Calculated properties

PBEsol predicts that trigonal Rb2MoF6 (P-3m1) (using the Cs2MoF6 cell parameters) has a magnetic moment of 0.2 μB/atom.
PBEsol gives tetragonal Ir5CoAl4 (P4/mmm) a magnetic moment of 0.3 μB/atom.
r²SCAN predicts that tetragonal InMnOSe (P4/nmm) has a magnetic moment of 1.0 μB/atom.
r2SCAN-L predicts that monoclinic Cr3AgSe8 (C2/m) ((010)-layered antiferromagnetic order) has a magnetic moment of 0.0 μB/atom.
r²SCAN predicts that rhombohedral RuCo4NiTi2 (R-3m) (remark: doubtful) has a magnetic moment of 0.9 μB/atom.
PBEsol gives fct FePt a magnetic moment of 1.6 μB/atom. Measurements on FePt (P4/mmm) find a net moment of 1.7 μB/atom.
HISS gives orthorhombic Mg3MnO4 (Cmmm) (using the Mg3CuO4 cell parameters) a magnetic moment of 0.6 μB/atom.
MS1 predicts that Ru2Ir9Co (P4/mmm) (+1.2% biaxial strain in the (001) plane) (remark: doubtful) has a magnetic moment of 0.1 μB/atom.
r2SCAN-L gives CrPt5P (P4/mmm) (spins alternating (110) planes) a magnetic moment of 0.0 μB/atom.
PBEsol gives trigonal TlNiAlF6 (P312) (+3.6% (0001) biaxial strain) a magnetic moment of 0.2 μB/atom.
r²SCAN predicts that monoclinic NiWO4 (spiral magnetic structure, 90° turn angle) has a magnetic moment of 0.0 μB/atom.
optB86b-vdW predicts that hexagonal Zr2FeIn3 (P63/mmc) (using the Zr2FeAl3 cell parameters) has a magnetic moment of 0.1 μB/atom.